DFT results

r2SCAN gives Bi2RuAlO6 (R-3) (+1.5% biaxial strain in the (0001) plane) an average volume per atom of 11.9 Å³/atom.

r2SCAN gives Au6Al (R-3) (at 15 GPa) an average volume per atom of 15.9 Å³/atom.

r2SCAN predicts that MgNiGa (#107) has an average volume per atom of 14.4 Å³/atom.

LDA predicts that Sc4P3S (#65) ((100)-plane biaxial strain: +0.8%) has an average volume per atom of 17.5 Å³/atom.

r2SCAN gives Zr3P (#82) an average volume per atom of 19.8 Å³/atom.

GFN1-xTB (tight binding) predicts that Pb7STe6 (#12) has an average volume per atom of 28.9 Å³/atom.

rev-vdW-DF2 predicts that Sb4Te3 (R-3m) (+2.4% uniaxial strain along [0001]) has an average volume per atom of 32.6 Å³/atom. When unstrained Sb4Te3 (R-3m) is measured, the volume is 31.50 Å³/atom (293 K, diffraction).

PBEsol gives BaAgCrTe3 (#11) (alternating spin-up and spin-down (010) planes) an average volume per atom of 27.4 Å³/atom.

r2SCAN gives Mo6SnPb (#200) ((001)-plane biaxial strain: -1.5%) an average volume per atom of 16.5 Å³/atom.

WC predicts that VC (P-6m2) has an average volume per atom of 9.1 Å³/atom. Experimentally, VC (Fm-3m) has a volume of 9.14 Å³/atom (diffraction).

PET-OMat-S (machine-learned potential) predicts that Sn4Ge5Si5 (#160) ((0001)-plane biaxial strain: +1%) has an average volume per atom of 26.4 Å³/atom.

r2SCAN predicts that Ga2CS (#122) (remark: doubtful) has an average volume per atom of 15.8 Å³/atom.

r²SCAN+D3(BJ)-ATM predicts that tricopper nitride (#221) has an average volume per atom of 13.4 Å³/atom. When it is measured, the volume is 13.87 Å³/atom (diffraction).

PBEsol gives Ca2TaO3 (#12) (remark: doubtful: it relaxed to a cell whose proportions differ from the given one's by over 8%) an average volume per atom of 12.0 Å³/atom.

r²SCAN+rVV10 predicts that NbW2S5Se (P3m1) has an average volume per atom of 18.9 Å³/atom.

MACE-MPA-0 (machine-learned potential) gives Ca2Ni6Cu3Ag (Imm2) (+1.5% uniaxial strain along [001]) an average volume per atom of 15.0 Å³/atom.

r2SCAN gives HfTi2MoC2N2 (#5) (Imm2 ordered phase) an average volume per atom of 10.5 Å³/atom.

PBE+U predicts that CsNa2Mn2F7 (I4/mmm) has an average volume per atom of 15.9 Å³/atom.

MACE-MPA-0 (machine-learned potential) predicts that Ba4NiBiO8 (Cmmm) (+1.5% uniaxial strain along [001]) has an average volume per atom of 17.1 Å³/atom.

PBEsol predicts that In2Ga3P4As (Cm) (at 4 GPa) has an average volume per atom of 21.5 Å³/atom.

MACE-MPA-0+D3(BJ) (machine-learned potential) gives YHf2NbO8 (#119) an average volume per atom of 13.8 Å³/atom.

PBEsol predicts that B2 MnNi (Pm-3m) (remark: doubtful: the cell's symmetry or starting geometry may have kept it from a lower structure) has an average volume per atom of 11.5 Å³/atom. In experiments on it, the volume is 13.23 Å³/atom (diffraction).

HSE06 predicts that TaMnNiRh (#119) (uniaxially strained by +0.75% along [001]) (remark: doubtful: it relaxed to a cell whose proportions differ from the given one's by over 8%) has an average volume per atom of 14.2 Å³/atom.

r²SCAN+rVV10 predicts that CuV2Si2 (#127) has an average volume per atom of 12.7 Å³/atom.